- Ca2LaFeO6 (Fm-3m): r²SCAN+SOC (remark: not the ground state) maximum site-projected spin moment 2.631 μB, largest single-atom μ_orb (magnitude) 0.005 μB
- ZrAgSn (P63mc): r2SCAN density of states N(E) averaged over approximately EF ± 0.2 eV 0.315 states/eV per atom, direction-averaged Drude plasma frequency 2.830 eV, unscreened plasma energy in the basal plane 1.790 eV, Drude ħω_p (c-axis component) 4.198 eV, ρ0λ averaged over transport directions 28.43 10⁻¹⁶ Ω m², product of resistivity and electron mean free path in the ab plane 69.41 10⁻¹⁶ Ω m²
- Pt3SeS5 (P3m1): HSE06+D3(BJ) calculated minimum direct band gap 1.484 eV
- SrRh2P2 (I4/mmm): WC density of states N(E) averaged over approximately EF ± 0.2 eV 0.585 states/eV per atom
- gurimite (Ba3V2O8), biaxial ε∥ = -1.5%, (0001) plane: r2SCAN strain component in the direction normal to (0001) 1.056 %
- HfZr4Cu (P4/mmm): PBEsol density of states N(E) averaged over approximately EF ± 0.4 eV 1.095 states/eV per atom
- CsTlTaSI5 (Imm2): HSE06 max. Γ phonon freq. (computed cell) 500.0 cm^-1
- YGe2 (I4/mmm): PBEsol density of states N(E) averaged over approximately EF ± 0.2 eV 0.374 states/eV per atom, mean carrier speed at the Fermi energy 7.296 10⁵ m/s
- Ag3Te2 (P4mm): HSE06 atomic volume 25 Å3/atom
- PtN2O2 (R-3m), under 3 GPa: HSE06+D3 cell parameter a 3.104 Å, unit-cell parameter c 22.71 Å, density 6.706 g/cm^3, mean nearest-neighbour distance 1.648 Å, shortest Pt–neighbor distance in the first coordination shell 2.012 Å, longest Pt–X distance (X = first-shell neighbor) 2.012 Å
- Cd2Ge2AsP3 (C2), uniaxially strained by -1% along [100]: HSE06 cell parameter a 12.25 Å, unit-cell parameter b 5.822 Å, unit-cell parameter c 5.844 Å, density 4.840 g/cm^3, mean nearest-neighbour distance 2.402 Å, shortest As–neighbor distance in the first coordination shell 2.427 Å
- face-centered tetragonal In, uniaxially strained by -2% along [001]: PBEsol atomic volume 25 Å3/atom [observed: unstrained In (I4/mmm): volume = 26.02 Å³/atom (diffraction)]
- Fe4Al3Si (P4/mmm): PBEsol K0 206 GPa
- Ga4AlP2As3 (R3m): PBEsol me* 0.07 m₀
- MoSiGe (P3_212): r²SCAN+rVV10 formation energy from the elements -0.2 eV per atom
- CTe2 (R-3c): B3LYP calculated minimum direct band gap 2.223 eV